Calculations on Na2LiN9 (C2/m, No. 12) with SevenNet-l3i5 (machine-learned potential) yield a V/N of 13.8 A^3/atom.
With r2SCAN, we obtain for NaYS2 (I41/amd) a V/N of 22.2 A^3/atom. In experiments on NaYS2 (R-3m), the volume is 22.49 Å³/atom (302 K, diffraction).
Calculations on In2Al2PSb3 (R3m, No. 160) (-3% (0001) biaxial strain) with PBEsol yield a V/N of 28.2 A^3/atom.
Calculations on Na4BrF3 (Pm-3m, No. 221) with r2SCAN yield a V/N of 16.8 A^3/atom.
With HSE06+D3(BJ), we obtain for Sn2S3Te (Pmn21) a V/N of 24.2 A^3/atom.
Calculations on Cs3Li3P2 (R-3m, No. 166) with SCAN+rVV10 yield a V/N of 31.4 A^3/atom.
Calculations on Lu4HfZrN6 (C2/m, No. 12) with HSE12 yield a V/N of 12.7 A^3/atom.
Calculations on ZnSc4C2S (P-6m2, No. 187) with PBEsol yield a V/N of 15.9 A^3/atom.